When rhombohedral CoNi₃Al₄ [R-3m] ((0001) in-plane biaxial strain of -1.5%) is calculated with PBEsol, the length of lattice vector a is 3.973 Å, the unit cell dimension c is 19.98 Å, the mass density is 6.256 g/cc, the avg. NN distance rNN is 2.437 Å, the shortest Co–neighbor distance in the first coordination shell is 2.438 Å and the maximum first-shell bond length around cobalt is 2.489 Å. We ran r²SCAN on orthorhombic Ag₂PdO₂ [Immm] (at a pressure of 2 GPa) and found that its cell volume per atom is 13 Å^3/atom. In experiments on Ag2PdO2 (Immm) at ambient pressure, the volume is 13.56 Å³/atom (diffraction). When TaNbC2 [Pmm2] (on the lattice of TaNbN2) is calculated with PBE, the D(E) averaged from about 0.2 eV below to about 0.2 eV above EF is 0.743 states/eV per atom and the mean Fermi velocity ⟨vF⟩ is 3.853 10⁵ m/s. When 3R-CuInO₂ (uniaxial strain ε = -2% along [0001]) is calculated with PBE, the cell volume per atom is 14 Å^3/atom. In experiments on unstrained CuInO2 (R-3m), the volume is 13.60 Å³/atom (diffraction). When hexagonal YSeH [P-6m2] ((0001) in-plane biaxial strain of +1%) is calculated with PBE, the electron band mass is 0.27 m0. We ran r2SCAN+rVV10 on orthorhombic Y₃BiO₄Se₂ [Amm2] ((010) in-plane biaxial strain of -0.5%) and found that its electron band mass is 0.90 m0. We ran PBEsol on monoclinic Mo₂SbS₂ [P2₁/m] (biaxially strained by -3% in the (001) plane, cell otherwise fixed) and found that its D(E) averaged from about 0.2 eV below to about 0.2 eV above EF is 0.311 states/eV per atom, its strain energy per atom is 28.30 meV atom⁻¹ and its average in-plane stress (σxx + σyy)/2 (tensile > 0) is -8.552 GPa. We ran r²SCAN on trigonal WMo₇N₈ [P3m1] and found that its cell volume per atom is 10 Å^3/atom.